Crystal & Space group & System & lab value & Functional & Result \\
\hline
ZrPd2Mg & Fm-3m & - & - & revTPSS & volume 17.1 Å³/atom \\
stishovite (SiO2) & - & -3% [100] uniaxial strain & unstrained SiO2 (P42/mnm): volume = 7.75 Å³/atom (diffraction) & PBEsol & volume 7.8 Å³/atom \\
IrSnSe4 & C2/m & (100) biaxial strain, ε = -1.6% & - & vdW-DF-cx & volume 22.9 Å³/atom \\
TaS & P63/mmc & - & - & r²SCAN & formation energy -0.81 eV/atom \\
SrNbO2 & C2/m & on the lattice of SrVO2 & - & vdW-DF-C09 & density of states within about 0.4 eV of the Fermi level 0.496 states/eV per atom \\
orthorhombic Cu3Ge & - & (001) biaxial strain, ε = -1.5% & - & r²SCAN+SOC & density of states within about 0.2 eV of the Fermi level 0.269 states/eV per atom; energy relative to the unstrained cell 3.271 meV/atom; mean in-plane stress, positive in tension -2.819 GPa \\
CdIrNiPb & F-43m & - & - & LAK & density of states within about 0.2 eV of the Fermi level 0.816 states/eV per atom; mean Fermi velocity 3.620 10⁵ m/s \\
GeSi3 & Pmma & -1% uniaxial strain along [100] & - & LDA & volume 20.2 Å³/atom \\
ZrMoGe2Si2 & C2/m & - & - & HSE06 & density of states within about 0.2 eV of the Fermi level 0.247 states/eV per atom \\
Hf3TaN & Pm-3m & - & - & SevenNet-0 (machine-learned potential) & volume 18.3 Å³/atom \\
Fr2RbH3 & I4/mmm & (100) biaxial strain, ε = -3% & - & WC & calculated band gap 1.94 eV \\
ordered TiNb0.5Ta1.5N3 & R3 & - & - & PET-OMat-S (machine-learned potential) & volume 10.7 Å³/atom \\